Calculated properties

formula  space group  system  method  remark  result  experimental value
strontium magnesium titanium oxide (SrMg2Ti2O7)  Cm  Cm ordering, 50% unlike pairs  DFT (PBEsol)  doubtful: it relaxed to a cell whose proportions differ from the given one's by over 8%  effective mass of electrons 1.13 m_e  -
In4NP2As  P3m1  -  sX-LDA  -  calculated band gap Eg 0.00 eV  -
güggenite (MgCu2O3)  -  -  MGGAC  -  calculated band gap Eg 0.00 eV  band gap 1.0 eV
Cu2InBSe4  C2  -  DFT (PBEsol)  doubtful: it relaxed to a cell whose proportions differ from the given one's by over 8%  median optical transition energy 3.636 eV  -
Ca4Bi2O  I4/mmm  +4.5% biaxial strain in the (100) plane, other dimensions held  DFT (PBEsol)  -  calculated Eg^dir 0.778 eV  -
tin magnesium fluoride (SnMg2F6)  P-62m  uniaxial strain ∥ [0001]: +1%, transverse dimensions constant  DFT (PBEsol)  -  lowest ω_opt(Γ) (< 0 if imaginary) 63.20 cm-1; orientationally averaged electronic relative permittivity εr,∞ 2.575; directionally averaged long-wavelength refractive index 1.605; birefringence (ne − no) 0.028  -
Y4SnPTe2  Imma  C2/m ordering, 62% unlike pairs  MACE-MPA-0 (machine-learned potential)  -  modulus of rigidity (Hill average) 36.88 GPa; E_VRH 91.92 GPa; highest Γ-point phonon frequency of the simulation cell 190.3 cm-1; energy measured from that of the P2/m ordering with an unlike-pair fraction of 46% 71.90 meV/atom; Poisson's ratio (Hill) 0.246; longitudinal wave velocity of the polycrystalline aggregate 4.423 km/s  -
W3Mo3Ni2  P4mm  +1.5% shear strain between [001] and [110]  HSE12+SOC  -  calculated band gap Eg 0.00 eV  -
ScAlPAs  I41md  -  r2SCAN meta-GGA  -  E_form -0.89 eV atom⁻¹  -
Ga4TeSe2S  P3m1  -  PBEsol+D3(BJ)  -  directional harmonic mean hole mass ⟨1/mh*⟩⁻¹ 0.255 m_e  -
silver copper indium sulfide (Ag2CuInS4)  Fmm2  -  N12  -  calculated band gap Eg 0.00 eV  -
Li8WSe3O16  P2  -  GW (G0W0 from r²SCAN)  -  calculated band gap Eg 5.32 eV  -
CrCu5  P4/mmm  -  MACE-MPA-0 (machine-learned potential)  not the ground state  atomic volume 12.0 Å³/atom  -
MoIr2Co  Cmcm  -  DFT (PBEsol)  -  atomic volume 13.3 Å³/atom  -
lanthanum lutetium gold oxide (LaLuAu2O6)  R32  -  SevenNet-l3i5 (machine-learned potential)  without LO-TO splitting  maximum zone-center phonon frequency (no LO-TO splitting) 488 cm-1  -
Ti6C3N  C2  -  r2SCAN meta-GGA  -  E_form -1.12 eV atom⁻¹  -